Al4CO4 (space group Cmc21) by PET-OMat-S+D3(BJ) (machine-learned potential) -> volume 12.4 Å³ per atom; vs expt.: volume 12.46 Å³/atom (diffraction)